With rev-vdW-DF2, we obtain for Rb2HOBr [P21/m] (+1% uniaxial strain along [001]) a computed bandgap energy of 3.32 eV. With r²SCAN+rVV10, we obtain for ordered AlSb0.75P0.25 [P-43m] a computed bandgap energy of 1.17 eV. With PBEsol+SOC, we obtain for ordered SrS0.5Te0.5 [P4/mmm] (constrained to the Ba2STe lattice) a computed bandgap energy of 2.00 eV. With rMGGAC, we obtain for wurtzite magnesium selenide [P6_3mc] a computed bandgap energy of 4.20 eV. When MgSe (zincblende, F-43m) is measured, the band gap is 4.0 eV. Calculations on beta-MoNi4 (biaxially strained by +1.5% in the (001) plane) with HISS yield a computed bandgap energy of 0.00 eV. Experiment gives unstrained MoNi4 (I4/m) a band gap of 0 eV (metallic, no gap). With HISS, we obtain for ScZrPSe [R3m] a computed bandgap energy of 0.00 eV. With LDA, we obtain for BaPtTe [I41md] a computed bandgap energy of 0.00 eV. Calculations on Al2SiS [I-42d] with rMGGAC yield a computed bandgap energy of 1.70 eV. With r²SCAN, we obtain for Zr6CdAg [Pm-3] a computed bandgap energy of 0.00 eV. With HSE06, we obtain for ScRhPtPd [Pmmm] a computed bandgap energy of 0.00 eV. With v2-sregTM, we obtain for rock-salt SrO [Fm-3m] (-2.4% uniaxial strain along [111]) a computed bandgap energy of 3.19 eV. In the lab, unstrained SrO (NaCl type, Fm-3m) shows a band gap of 6.0 eV (approximate). Calculations on ordered Si0.3Ge0.7 [R3m] (+2% (0001) biaxial strain, out-of-plane dimension fixed) with AM05 (remark: doubtful: the gap is so narrow that the bands may be crossed or inverted) yield a computed bandgap energy of 0.08 eV. With r²SCAN+rVV10, we obtain for PbSi3C3Sn [Pm] (biaxially strained by -1% in the (001) plane) a computed bandgap energy of 0.00 eV. Calculations on GaBiO4 [Cmmm] (+6.75% shear strain between [100] and [001]) with LDA yield a computed bandgap energy of 0.00 eV. Calculations on Zr3Ta2Al [Cmmm] with HSE06 yield a computed bandgap energy of 0.00 eV. Calculations on KZrPO5 [C2/c] with HSE06 yield a computed bandgap energy of 5.61 eV. With r²SCAN, we obtain for CdMg3ZnS2Te3 [Cm] (biaxially strained by -2.4% in the (001) plane) a computed bandgap energy of 1.67 eV. With TASK, we obtain for TlIn3H4Se4 [P1] a computed bandgap energy of 1.90 eV. Calculations on AgCuZn2 [Pmmn] with HSE06 (remark: doubtful: it relaxed to a cell whose proportions differ from the given one's by over 8%) yield a computed bandgap energy of 0.00 eV. With r²SCAN+D3(BJ), we obtain for ZrTaSeTe3 [P3m1] (biaxially strained by +0.5% in the (0001) plane) a computed bandgap energy of 0.00 eV. With r²SCAN+SOC, we obtain for AgCuGa2Te3S [Cm] (biaxially strained by -1.5% in the (001) plane) (remark: doubtful: the gap is so narrow that the bands may be crossed or inverted) a computed bandgap energy of 0.10 eV. With r²SCAN, we obtain for γ'-molybdenum monocarbide [P6_3/mmc] (constrained to the MoN lattice) a computed bandgap energy of 0.00 eV. In experiments on unstrained MoC (NaCl type, Fm-3m), the band gap is 0 eV (a metal, no gap). With r²SCAN+D3(BJ)-ATM, we obtain for Mg6SO3Se2 [P1] (at 6 GPa) a computed bandgap energy of 3.64 eV. With DSH, we obtain for ordered Mg0.5Zn0.5O [P4/mmm] (3/3 SL) a computed bandgap energy of 4.87 eV. Experiment gives Mg0.5Zn0.5O (alloy) a band gap of 4.5 eV (film, metastable solid solution). With GAM, we obtain for La2P [Pnnm] a computed bandgap energy of 0.00 eV. With DD-r²SCANH, we obtain for Ga2AlBN4 [P-42m] (biaxially strained by +0.75% in the (001) plane) a computed bandgap energy of 4.70 eV. With MS-PBEl, we obtain for MgSc2Pd3 [P4/mmm] a computed bandgap energy of 0.00 eV. With HSE12s, we obtain for 1T-titanium(IV) selenide [P-3m1] (+2.4% uniaxial strain parallel to [1-100]) a computed bandgap energy of 0.00 eV. Experiment gives unstrained TiSe2 (1T, normal state (1x1x1), P-3m1) a band gap of 0.08 eV (300 K, ARPES). With SG4, we obtain for NaLi3Cl2I2 [C2] a computed bandgap energy of 4.15 eV. With PBEsol, we obtain for BaSrHf2O6 [R3] a computed bandgap energy of 4.46 eV. With LDA, we obtain for Fe2Ni3Au [P4/mmm] (constrained to the Fe2Ni3Cu lattice) a computed bandgap energy of 0.00 eV. With LDA, we obtain for Sc3GaN [P63/mmc] a computed bandgap energy of 0.00 eV.